DFT results

Compound; Symmetry; Method; Result; experimental value
NiPtIn4; P4/mmm, no. 123; r²SCAN; "ω_p 7.09 eV; root-mean-square Fermi velocity 10.1 ×10⁵ m/s; interconnect figure of merit ρλ 10.1 ×10⁻¹⁶ Ω m²; minimum plasma frequency 6.71 eV; Drude plasma energy (maximum over directions) 7.27 eV; figure of merit ρλ along the optimal transport axis 9.57 ×10⁻¹⁶ Ω m²"; -
U2Ru3Be; R-3m; r²SCAN; "unscreened Drude plasma energy 3.24 eV; minimum unscreened ħω_p over polarizations 2.73 eV; plasmonic figure of merit −ε′/ε″ at 633 nm 0.02; solar absorptivity of the opaque material 34 %; luminous transmittance T_lum for a 10 nm thin film 11 %; interband ε_2 averaged over 800–2500 nm 67"; -
AgMnPuO6; P-31c, no. 163; r²SCAN; electron mass m* in the basal (ab) plane 7.0 m_e; -
Yb2OS2; P21/c, no. 14; r²SCAN; "average Bader volume per Yb atom 13.7 Å3; average Bader volume per O atom 12.8 Å3; average Bader volume per S atom 26.5 Å3"; -
Rb4PuO5; I4, no. 79; r2SCAN+U; abs(m_spin) on Pu (SOC) 1.74 μ_B; -
Co4InS8; F-43m, no. 216; HSE; calculated electronic band gap 0.00 eV; -
Mg14MnZn; P-6m2, no. 187; r²SCAN; "worst-axis resistivity scaling figure of merit ρ_0 × λ 16.6 ×10⁻¹⁶ Ω m²; current spin polarization 20 %"; -
ordered BaZn2In1.5Ga0.5; P-4m2, no. 115; r²SCAN; "interband part of Im ε(ω) at a photon energy of 0.5 eV 33; interband part of Im ε(ω) at a photon energy of 0.75 eV 22; interband part of Im ε(ω) at a photon energy of 1 eV 26; interband part of Im ε(ω) at a photon energy of 1.25 eV 25; interband part of Im ε(ω) at a photon energy of 1.5 eV 21; interband part of Im ε(ω) at a photon energy of 2 eV 16"; -
C7H4N2O2Se; P21, no. 4; r2SCAN+rVV10; "EFG V_zz (Se) -58.9 ×10²¹ V/m²; η of the EFG at Se 0.79"; -
Na2GeSe3; P21/c, no. 14; r²SCAN; r2SCAN-calculated gap in the absence of spin-orbit effects 2.19 eV; band gap = 2.6 eV (absorption edge in optical transmission)
Ti4InSiN2; P-6m2, no. 187; r²SCAN; "ε_1 at 633 nm 3.5; imaginary part of the dielectric function at 633 nm 21"; -
Mg8ZnGa2; C2/m, no. 12; r²SCAN; "ε_1 at 633 nm -24; imaginary part of the dielectric function at 633 nm 35"; -